DFT results

| compound | space group | system | measured | theory | remark | result |
|---|---|---|---|---|---|---|
| arsenic | - | free-standing 2D crystal | - | LDA | doubtful: it relaxed to a cell whose proportions differ from the given one's by over 8% | average in-plane Young's modulus of the sheet 46.89 N/m |
| LaYAl2O6 | I-42m | -3% biaxial strain in the (001) plane, other dimensions held | - | HSE06@PBE | - | theoretical electronic band gap 5.31 eV |
| β-silicon nitride | - | at 1.5 GPa | Si3N4 (amorphous) at ambient pressure: band gap = 5.0 eV (298 K) | HSE06@PBE | - | theoretical electronic band gap 5.73 eV |
| Al3AsNP | #156 | -1.2% uniaxial strain along [0001] | - | r2SCAN+D4 | - | mean atomic volume 17.3 Å³ per atom |
| CaZn4Cu | Cmmm | +0.75% biaxial strain in the (001) plane | - | PBE+D3(BJ) | - | N(E) within ~0.2 eV of E_F 0.427 states/eV per atom |
| germanium selenide | - | free-standing 2D crystal, +1.5% biaxial strain in its plane | - | AM05 | - | strain-induced change in total energy 3.646 meV per atom; mean in-plane 2D stress (positive = tensile) 0.823 N/m |
| FeS8Ti4 | #12 | at 10 GPa | - | LDA | - | theoretical electronic band gap 0.00 eV |
| CoLa2O4 | #139 | - | CoLa2O4 (Cmce): volume = 13.50 Å³/atom (diffraction) | PET-OMat-S (machine-learned potential) | - | mean atomic volume 13.7 Å³ per atom |
| MoN5Ti4 | #166 | +3% uniaxial strain along [0001] | - | GFN1-xTB (tight binding) | - | strain-induced change in total energy 3.507 meV per atom; tension-positive uniaxial stress 3.351 GPa |
| NiAs-type titanium monotelluride | - | - | - | MS2 | - | theoretical electronic band gap 0.00 eV |
| NaLiTe2 | P63/mmc | -1.5% biaxial strain in the (0001) plane | - | PBE | - | mean atomic volume 28.1 Å³ per atom |
| Heusler Co2FeSi | - | - | ordered moment = 2.6 μB (L2_1 full Heusler, for Fe, 300 K, XMCD at L2) | LDA | - | mean magnitude of the group velocity on the Fermi surface 2.103 10⁵ m/s; maximum local spin moment 2.522 Bohr magnetons |